Calculated properties

According to PBE+U, cubic Mn₃TlO₄ (Fm3̄m) has a net magnetization of 1.52 μB per atom.
At the DFT (PBEsol) level, tetragonal Sc₂O₂Se (I4/mmm) (at 10 gigapascals) shows a volume change of -7.779 %.
According to PET-OMAD-S (machine-learned potential), HfW2N3 (P-3m1) has a volume per atom of 10.4 A^3/atom.
According to PET-OMat-S+D3(BJ) (machine-learned potential), monoclinic HfZrSe₄ (C2/m) (under +2.25% shear between [010] and [001]) has a lowest optical-branch frequency at the BZ center (negative for an imaginary mode) of 63.06 cm⁻¹.
According to DFT (PBE), tetragonal Ru₃CoSi₆ (P4̄c2) has a unit-cell edge length a of 5.566 Å and a lattice constant c of 8.789 Å.
According to PET-OMat-S (machine-learned potential), rhombohedral Ag₃Cu₃Al₂ (R3̄m) has a formation enthalpy of -0.06 eV per atom.
According to DFT (PBEsol), tetragonal MnFePdNi₅ (P4/mmm) (+1.6% equibiaxial strain in (100), other strain components zero) (remark: doubtful) has an E_strain of 7.839 meV/atom.
According to DFT (PBEsol), tetragonal CdAg₆Cl₈ (I4/mmm) (lattice parameters set to MgAg₆Cl₈ values) has a computed VBM–CBM gap of 0.90 eV.
At the DFT-LDA level, hexagonal Zr₃Ge₃N₈ (P6̄) (remark: doubtful: it includes the strain energy of another functional's geometry) shows a formation enthalpy of -1.07 eV per atom.
According to DFT (PBEsol), cubic SrTiO₃ (Pm3̄m) (+1.6% (110) biaxial strain) (remark: without LO-TO splitting) has a highest Γ-point phonon frequency of 527 cm⁻¹. Experimentally, unstrained SrTiO3 (cubic perovskite, Pm-3m) has a highest zone-centre phonon of 544 cm⁻¹ (single crystal, 300 K, infrared ellipsometry).
According to DFT-LDA, Cd5Se4Te (I-4m2) has a volume per atom of 27.9 A^3/atom.
At the DFT (PBEsol) level, HfZrN2 (C2/m) shows a formation enthalpy of -1.94 eV per atom.
At the DFT (PBE) level, O3-LiCoO₂ shows a bulk modulus K of 146 GPa. Experiment gives it a bulk modulus of 149 GPa (powder, high-pressure X-ray diffraction).
According to PBE+D3(BJ), WMoS4 (P-3m1) has a volume per atom of 17.3 A^3/atom.
At the DFT (PBE) level, monoclinic IrPd₂Ni₅Si₈ (Pm) ([100] axis strained by +1.5%, remaining dimensions unchanged) shows a mean nearest-neighbor separation of 2.344 Å, a shortest Ir–neighbor distance in the first coordination shell of 2.402 Å and a maximum first-shell Ir–neighbour separation r_max of 2.910 Å.
At the MACE-MPA-0 (machine-learned potential) level, Ni4In3Al3 (P2/m) (-2.4% uniaxial strain along [100]) shows an E_strain of 6.436 meV/atom and a uniaxial stress σ (positive in tension) of -5.604 GPa.
According to DFT (PBE), orthorhombic HfZr₂SiO₈ (Cmm2) has a hole conductivity effective mass (directional harmonic mean) of 2.335 m₀.
At the DFT (PBEsol) level, Ga5InP6 (P3m1) shows a formation enthalpy of -0.35 eV per atom.
At the MACE-MPA-0 (machine-learned potential) level, monoclinic LuAlO₃ (C2/m) shows a volume per atom of 11.4 A^3/atom.
At the MACE-MPA-0 (machine-learned potential) level, trigonal Cd₂STe (P3m1) shows a lowest optical-branch frequency at the BZ center (negative for an imaginary mode) of 35.82 cm⁻¹.
According to PBE+rVV10L, Zn4TeO7 (F-43m) (remark: doubtful: the gap is so narrow that the bands may be crossed or inverted) has a computed minimum vertical band gap of 0.113 eV.
According to PBE+D3(BJ), LiC (Immm) (+3% uniaxial strain along [001], other dimensions held) has an E_strain of 2.679 meV/atom and a uniaxial stress σ (positive in tension) of 2.603 GPa.
According to SevenNet-0 (machine-learned potential), triclinic MgH₄As₂O₈ (P1̄) has a Hill-averaged shear modulus GH of 12.98 GPa, a Young's modulus (Voigt–Reuss–Hill average) of 32.95 GPa, a Poisson's ratio from the Hill-averaged bulk and shear moduli of 0.269, a polycrystalline longitudinal sound velocity of 3.902 km s⁻¹, a transverse sound velocity vt of the polycrystalline aggregate of 2.193 km s⁻¹ and a Debye temperature derived from elastic moduli of 312.5 K.
According to DFT (PBEsol), orthorhombic TiSi (Cmmm) has a volume per atom of 14.1 A^3/atom.
At the revTPSS level, α-Fe shows a Debye temperature derived from elastic moduli of 512.8 K. When it is measured, the Debye temperature is 453 K (calorimetric, fitted to heat capacity curve).
At the SevenNet-l3i5 (machine-learned potential) level, Cs2FBr (Fm-3m) shows a lowest optical-branch frequency at the BZ center (negative for an imaginary mode) of -29.57 cm⁻¹.
According to DFT (PBEsol), trigonal Ga₂AlN₃ (P3m1) (at 12 gigapascals) has a unit-cell edge length a of 3.102 Å, a lattice constant c of 15.08 Å, a calculated density of 5.511 g/cm3, a mean nearest-neighbor separation of 1.885 Å, a shortest Ga–neighbor distance in the first coordination shell of 1.899 Å and a maximum first-shell Ga–neighbour separation r_max of 1.924 Å.
At the DFT (PBE) level, SnSiGe2 (P3m1) (-1.2% uniaxial strain along [11-20]) shows a lowest optical-branch frequency at the BZ center (negative for an imaginary mode) of 40.88 cm⁻¹.
According to DFT (PBEsol), orthorhombic InAl₂As₂Sb (Imm2) has a formation enthalpy of -0.25 eV per atom.
According to DFT (PBE), trigonal Co₂NiSi₆ (P3̄m1) (-1.2% [0001] uniaxial strain) has a volume per atom of 12.9 A^3/atom.
At the DFT-LDA level, Zn2SeTe (R3m) shows a bulk modulus K of 61 GPa.
At the DFT (PBEsol) level, tetragonal HfSiO₄ (P4̄2₁m) (at 10 gigapascals) shows a conduction-band effective mass of 1.60 m₀.